LaMn2Si2 (#139), (101) facet, 11.1 Å film / r²SCAN (remark: doubtful) / WF: 4.6 eV
pyrite-type iridium oxide, (001) facet, 4.9 Å film / revPBE / WF: 5.3 eV
PtNi3Al4 (#65), (100) facet, 5.8 Å film / GGA-PBEsol / WF: 4.2 eV
Au5Ag (#12), (110) facet, 10.9 Å film / GGA-PBE / WF: 4.9 eV
WTe2, In substituting for W in a sheet, 14.3% In / GGA-PBE / WF: 4.7 eV
NbSiC2 (#156), (11-20) facet, 9.7 Å film / GGA-PBE / WF: 3.9 eV
cubic palladium diselenide, (001) facet, 12.5 Å film / GGA-PBEsol / WF: 5.0 eV [measured: PdSe2 (puckered pentagonal layered, Pbca): work function 4.88 eV (film, 20 layers, Kelvin probe force microscopy)]
B2 iron rhodium (#221), (110) facet, 8.5 Å film / optB88-vdW / WF: 4.8 eV